Computed values

- As2 Ba1 Mg4 Si1 in No. 123: r²SCAN+rVV10 net magnetic moment μ 0.00 Bohr magnetons per atom
- Be2 Mn1 in No. 194: DFT (r2SCAN) V/N 9.3 Å^3/atom
- B4 O11 Sc2 Sr2 in No. 2: DFT (r2SCAN) D_calc 3.65 g cm⁻³, decomposition energy (negative if stable) 0 meV/atom, atomisation energy per atom 6.73 eV per atom
- K2 S4 U1 in No. 139: r²SCAN+rVV10 V/N 29.6 Å^3/atom
- La1 O3 Rh1 in No. 62: DFT (r2SCAN) D_calc 7.68 g cm⁻³, decomposition energy (negative if stable) -70 meV/atom, atomisation energy per atom 5.97 eV per atom [experiment: density 7.866 g/cm³ (perovskite, from unit-cell volume)]
- BaBiSe2F in P4/nmm: r²SCAN+rVV10 calculated E_gap 0.86 eV
- Ag1 Al3 Au2 Lu3 in No. 189: DFT (r2SCAN) formation enthalpy -0.70 eV per atom
- TlGaTe2 in Pnma: DFT (r2SCAN) V/N 33.8 Å^3/atom [experiment: TlGaTe2 (I4/mcm): volume 30.48 Å³/atom (diffraction)]
- Al3 Li1 P4 Zn1 in No. 215: DFT (r2SCAN) clamped-ion permittivity ε∞ computed with the r2SCAN functional 7.73
- B12 Ir2 Ta5 in No. 160: DFT (PBE) D_calc 12.66 g cm⁻³, decomposition energy (negative if stable) 23 meV/atom, atomisation energy per atom 7.40 eV per atom, D(EF) 0.26 per eV per atom
- Tl2CuO4 in Cmce: DFT (r2SCAN) maximum local magnetic moment 0.53 Bohr magnetons, saturation magnetisation μ_0M_s 0.00 T, magnitude of the spin polarization at the Fermi level 0.0 %, energy gain of the FM state over the most stable alternative spin configuration -105.5 meV per magnetic atom
- Lu1 Tl3 in No. 221: DFT (PBE) V/N 26.9 Å^3/atom [experiment: volume 24.94 Å³/atom (diffraction)]